Task: estimate the EV93 result for SrCaZn2Te2O10 in C2.
Answer: calculated band gap 2.37 eV

Q: What does HSE06 give for monoclinic KAlSeS in C2?
A: The calculated band gap is 3.94 eV.

Q: What does HISS give for Ba2CdCu in R3m (on the lattice of Ba2AgCu)?
A: The calculated band gap is 0.00 eV.

Q: What does HSE12s give for scheelite lutetium vanadate?
A: The calculated band gap is 4.75 eV.
In experiments on LuVO4 (I41/amd), the band gap is 3.79 eV (normal-incidence reflectance maximum).

Task: estimate the DSH result for monoclinic MgZnPoTe in Cc.
Answer: calculated band gap 2.28 eV

Task: estimate the HSE06 result for trigonal ZrSn2S2Se4 in P3m1.
Answer: calculated band gap 1.00 eV

Q: What does PBEsol give for orthorhombic Ga3AlPAs3 in Amm2 (+0.75% equibiaxial strain in (001))?
A: The calculated band gap is 0.80 eV.

Q: What does r2SCAN-L give for rhombohedral copper aluminium ditelluride (CuAlTe2) in R3m (uniaxial [1-100] strain of +4.5%, laterally clamped)?
A: The calculated band gap is 0.00 eV.
In the lab, unstrained CuAlTe2 (I-42d) shows a band gap of 2.06 eV (approximate).

Q: What does HSE06 give for trigonal Mo2TaW2N5 in P3m1?
A: The calculated band gap is 0.00 eV.

Task: estimate the HSE06 result for hexagonal Fe3Ni3Sb2As in P-6 (remark: not the ground state).
Answer: calculated band gap 0.00 eV

Q: What does TASK give for orthorhombic ordered Si0.5Ge0.5 in Amm2 ([100]–[001] shear strain: +4.5%)?
A: The calculated band gap is 0.64 eV.
As measured, Si0.5Ge0.5 (alloy, amorphous) has an optical gap of 1.45 eV (film, hydrogenated a-Si,Ge:H, about 50 at.% Ge, glow discharge, Tauc plot).

Task: estimate the HSE06 result for orthorhombic BaCa3Be2N4 in Amm2.
Answer: calculated band gap 1.39 eV

Task: estimate the r2SCAN0 result for orthorhombic RbNa2AgO2 in Pnnm (at the lattice parameters of RbNa2AuO2).
Answer: calculated band gap 4.12 eV

Task: estimate the r2SCAN result for PtPbPO6 in P312.
Answer: calculated band gap 0.00 eV

Task: estimate the SCAN result for tetragonal ordered SnS0.5Se0.5 in I41/amd.
Answer: calculated band gap 0.00 eV

Q: What does LDA give for hexagonal CsScS2 in P63/mmc?
A: The calculated band gap is 1.36 eV.